Computed values

## NaCoGeO4 in P6222
PBE+U results
a: 6.015 Å
unit-cell parameter c: 10.38 Å

## AlB$_3$N$_4$ in Pmm2, orthorhombic
PBE+D3(BJ) results
a: 2.639 Å
b-axis length: 6.643 Å
unit-cell parameter c: 4.705 Å
mass density: 2.324 g cm⁻³
average distance from each atom to its closest neighbor: 1.499 Å

## Pb$_5$HfCr$_4$O$_{15}$ in Cmm2, orthorhombic
PBE+U results
a: 5.579 Å
b-axis length: 27.90 Å
unit-cell parameter c: 4.205 Å

## chalcopyrite CuGaSe$_2$
DFT-PBE results
a: 5.672 Å
unit-cell parameter c: 11.26 Å
mass density: 5.339 g cm⁻³
average distance from each atom to its closest neighbor: 2.440 Å
shortest bond length from Se to its first coordination sphere: 2.430 Å
largest Se–ligand distance in the first coordination shell: 2.471 Å
measured: a = 5.618, c = 11.01 Å (chalcopyrite, 298 K), density = 5.56 g/cm³ (chalcopyrite)

## MnFe$_6$Pt in P4/mmm, tetragonal, under uniaxial strain of -1% in the [110] direction
DFT-PBEsol results
a: 4.023 Å
unit-cell parameter c: 5.771 Å
mass density: 10.40 g cm⁻³
average distance from each atom to its closest neighbor: 2.454 Å
shortest bond length from Mn to its first coordination sphere: 2.521 Å
largest Mn–ligand distance in the first coordination shell: 2.521 Å

## ilmenite-type ZnSnO$_3$, under biaxial strain of +1% in the (0001) plane
DFT-PBEsol results
a: 5.369 Å
unit-cell parameter c: 13.91 Å
mass density: 6.659 g cm⁻³
average distance from each atom to its closest neighbor: 2.042 Å
shortest bond length from Sn to its first coordination sphere: 2.059 Å
largest Sn–ligand distance in the first coordination shell: 2.134 Å
measured: unstrained ZnSnO3 (ilmenite, R-3): a = 5.284, c = 14.091 Å (powder X-ray diffraction)

## Fe$_2$CoPt$_3$Ni$_2$ in Pmm2, orthorhombic, under biaxial strain of +1.5% in the (001) plane
DFT-PBEsol results
a: 3.763 Å
b-axis length: 3.776 Å
unit-cell parameter c: 7.179 Å
mass density: 14.22 g cm⁻³
average distance from each atom to its closest neighbor: 2.581 Å
shortest bond length from Pt to its first coordination sphere: 2.567 Å

## GeBi$_2$Te$_4$, two-dimensional (2D) nanosheet
DFT-PBEsol results
a: 4.285 Å
average distance from each atom to its closest neighbor: 3.002 Å
geometric thickness (center to center of the outermost atoms): 10.93 Å

## HfZrSi$_2$O$_8$ in I-4m2, tetragonal, under biaxial strain of -1.5% in the (001) plane
DFT-PBEsol results
a: 6.491 Å
unit-cell parameter c: 6.034 Å
mass density: 5.929 g cm⁻³
average distance from each atom to its closest neighbor: 1.703 Å
shortest bond length from Si to its first coordination sphere: 1.626 Å
largest Si–ligand distance in the first coordination shell: 1.628 Å

## LaNdO3 in P3m1, +0.5% biaxial strain in the (0001) plane
DFT-PBE results
a: 3.892 Å
unit-cell parameter c: 6.121 Å
mass density: 6.849 g cm⁻³
average distance from each atom to its closest neighbor: 2.402 Å
shortest bond length from O to its first coordination sphere: 2.316 Å
largest O–ligand distance in the first coordination shell: 2.757 Å

## Nb$_8$AsP$_7$ in C2, monoclinic
DFT-PBE results
a: 4.754 Å
b-axis length: 11.46 Å
unit-cell parameter c: 9.506 Å
mass density: 6.639 g cm⁻³
average distance from each atom to its closest neighbor: 2.537 Å
β (conventional cell): 90.25 °

## CuBiBr$_2$I$_2$ in P2/m, monoclinic, P = 1.5 GPa
PBE+D3(BJ) results
a: 6.295 Å
b-axis length: 4.020 Å
unit-cell parameter c: 7.098 Å
mass density: 6.350 g cm⁻³
average distance from each atom to its closest neighbor: 2.821 Å
shortest bond length from I to its first coordination sphere: 2.757 Å

## HfZrCN in P4/mmm, at 1.5 GPa
DFT-PBEsol results
a: 3.238 Å
unit-cell parameter c: 4.569 Å
mass density: 10.25 g cm⁻³
average distance from each atom to its closest neighbor: 2.285 Å
shortest bond length from Hf to its first coordination sphere: 2.285 Å
largest Hf–ligand distance in the first coordination shell: 2.290 Å

## Eu$_{12}$Zn$_6$Ge in Im-3, cubic
PBE+U results
a: 10.82 Å

## CoNiGeSi in Pmm2, orthorhombic, under biaxial strain of -3% in the (100) plane
DFT-r2SCAN results
a: 3.132 Å
b-axis length: 3.260 Å
unit-cell parameter c: 4.621 Å
mass density: 7.686 g cm⁻³
average distance from each atom to its closest neighbor: 2.285 Å
shortest bond length from Co to its first coordination sphere: 2.303 Å

## Ti$_3$SiO$_8$ in C2/m, monoclinic
DFT-PBE results
a: 9.038 Å
b-axis length: 5.826 Å
unit-cell parameter c: 4.553 Å
mass density: 4.151 g cm⁻³
average distance from each atom to its closest neighbor: 1.866 Å
β (conventional cell): 90.15 °

## anti-Ruddlesden-Popper Ca$_4$P$_2$O, under biaxial strain of +0.75% in the (110) plane
DFT (LDA) results
a: 4.416 Å
unit-cell parameter c: 14.84 Å
mass density: 2.734 g cm⁻³
average distance from each atom to its closest neighbor: 2.489 Å
shortest bond length from O to its first coordination sphere: 2.208 Å
largest O–ligand distance in the first coordination shell: 2.208 Å
measured: unstrained Ca4P2O (I4/mmm): a = 4.497 Å

## MgZn$_2$In$_2$O$_6$ in R3m, rhombohedral
DFT-PBEsol results
a: 3.420 Å
unit-cell parameter c: 41.64 Å
mass density: 5.678 g cm⁻³
average distance from each atom to its closest neighbor: 1.999 Å
shortest bond length from Zn to its first coordination sphere: 1.942 Å
largest Zn–ligand distance in the first coordination shell: 2.054 Å

## GaAlAs$_2$ in Pmn2$_1$, orthorhombic
DFT-PBE results
a: 4.056 Å
b-axis length: 7.024 Å
unit-cell parameter c: 6.676 Å
mass density: 4.304 g cm⁻³
average distance from each atom to its closest neighbor: 2.484 Å

## PtNiSi$_2$ in Pmn2$_1$, orthorhombic
DFT-r2SCAN results
a: 3.496 Å
b-axis length: 5.363 Å
unit-cell parameter c: 5.802 Å
mass density: 9.463 g cm⁻³
average distance from each atom to its closest neighbor: 2.348 Å

## V$_3$Sb$_2$Se$_3$ in P-62m, hexagonal, under uniaxial strain of -1.2% in the [0001] direction
DFT-PBEsol results
a: 7.189 Å
unit-cell parameter c: 3.453 Å
mass density: 6.803 g cm⁻³
average distance from each atom to its closest neighbor: 2.557 Å
shortest bond length from Se to its first coordination sphere: 2.470 Å
largest Se–ligand distance in the first coordination shell: 2.496 Å

## B20 CoGe
DFT-PBEsol results
a: 4.568 Å
mass density: 9.166 g cm⁻³
average distance from each atom to its closest neighbor: 2.361 Å
minimum distance from Co to any other atom: 2.361 Å
measured: a = 4.637 Å (FeSi type (B20)); CoGe (Ni3Sn4 type, C2/m): density = 8.24 g/cm³ (pycnometric)

## Ba$_2$ZrPbO$_6$ in P4/mmm, tetragonal, under biaxial strain of +1% in the (110) plane
DFT-PBE results
a: 6.046 Å
unit-cell parameter c: 4.331 Å
mass density: 7.021 g cm⁻³
average distance from each atom to its closest neighbor: 2.297 Å
shortest bond length from O to its first coordination sphere: 2.076 Å
largest O–ligand distance in the first coordination shell: 2.208 Å

## LiAgGa$_2$O$_4$ in P3m1, trigonal, under uniaxial strain of -2.4% in the [0001] direction
DFT-PBEsol results
a: 3.149 Å
unit-cell parameter c: 22.11 Å
mass density: 5.565 g cm⁻³
average distance from each atom to its closest neighbor: 1.884 Å
shortest bond length from Li to its first coordination sphere: 1.896 Å
largest Li–ligand distance in the first coordination shell: 1.983 Å

## MnCu$_2$As in I4$_1$/amd, tetragonal
DFT-PBE results
a: 3.644 Å
unit-cell parameter c: 33.28 Å

## MnS2O6 in P21/c
PBE+U results
a: 5.132 Å
b-axis length: 9.011 Å
unit-cell parameter c: 6.487 Å
β (conventional cell): 116.0 °

## TaSbO$_5$ in Pm, monoclinic, P = 6 GPa
DFT-r2SCAN results
a: 3.802 Å
b-axis length: 3.767 Å
unit-cell parameter c: 6.877 Å
mass density: 6.952 g cm⁻³
average distance from each atom to its closest neighbor: 1.904 Å
average distance from the Sb site to its 6 nearest neighbors: 1.946 Å

## demicheleite-(I) (BiSI)
PBE+D3(BJ) results
a: 8.457 Å
b-axis length: 4.158 Å
unit-cell parameter c: 10.19 Å
mass density: 6.821 g cm⁻³
average distance from each atom to its closest neighbor: 2.822 Å
shortest bond length from I to its first coordination sphere: 3.219 Å
measured: a = 8.513, b = 4.176, c = 10.262 Å (powder X-ray diffraction, on the paper's own axes), density = 6.6 g/cm³ (paraelectric phase I)

## Ag$_3$Ni$_2$In in P-6m2, hexagonal, under biaxial strain of +2% in the (0001) plane
DFT-r2SCAN results
a: 2.958 Å
unit-cell parameter c: 12.77 Å
mass density: 9.541 g cm⁻³
average distance from each atom to its closest neighbor: 2.684 Å
shortest bond length from In to its first coordination sphere: 2.625 Å
largest In–ligand distance in the first coordination shell: 2.958 Å

## TiWO5 in Amm2, -1.2% biaxial strain in the (001) plane
DFT-PBEsol results
a: 3.715 Å
b-axis length: 3.756 Å
unit-cell parameter c: 12.78 Å
mass density: 5.803 g cm⁻³
average distance from each atom to its closest neighbor: 1.867 Å
shortest bond length from O to its first coordination sphere: 1.807 Å

## Hf4AuAgAl6 in C2/m, +1% biaxial strain in the (001) plane
DFT-PBEsol results
a: 9.084 Å
b-axis length: 5.340 Å
unit-cell parameter c: 9.121 Å
mass density: 9.445 g cm⁻³
average distance from each atom to its closest neighbor: 2.766 Å
shortest bond length from Ag to its first coordination sphere: 2.599 Å

## Ti$_5$NbC$_3$N$_3$ in Cm, monoclinic, under uniaxial strain of -0.8% in the [100] direction
DFT-r2SCAN results
a: 10.05 Å
b-axis length: 3.055 Å
unit-cell parameter c: 8.644 Å
mass density: 5.671 g cm⁻³
average distance from each atom to its closest neighbor: 2.114 Å
shortest bond length from C to its first coordination sphere: 2.065 Å